| Compound | Space group | Functional | Remark | Formation energy from the elements [eV atom⁻¹] | experimental value |
|---|---|---|---|---|---|
| Fe5Ca | P6/mmm | r²SCAN | - | 0.20 | - |
| CuSr4O5 | I4/m | MACE-MPA-0 (machine-learned potential) | - | -2.29 | - |
| NbW4Co5 | P4/mmm | r²SCAN | doubtful: the cells may be in different spin or electronic states, so their differences needn't come from the stated change | 0.36 | - |
| PtSnHfSe6 | P3m1 | rSCAN | doubtful: it includes the strain energy of another functional's geometry | -0.80 | - |
| paraelectric Ta2Bi2PbO9 | - | PBEsol | - | -2.14 | - |
| GaRh3C | Pm-3m | AM05 | - | -0.16 | - |
| Ga3AgAs2Te2 | P-4m2 | r²SCAN | - | -0.36 | - |
| Cu4Ti3 | I4/mmm | r²SCAN | - | -0.14 | formation enthalpy = -68 kJ/mol (calorimetry) |
| AlTi5 | P-62m | r²SCAN | - | -0.17 | - |
| NiVSi | Pnma | AM05 | - | -0.67 | - |
| CdAg2GeS2Se2 | Fmm2 | r2SCAN+D3(BJ) | doubtful: it includes the strain energy of another functional's geometry | -0.39 | - |
| GaAl2Fe6B6 | C2/m | SOGGA | doubtful: it includes the strain energy of another functional's geometry | -0.44 | - |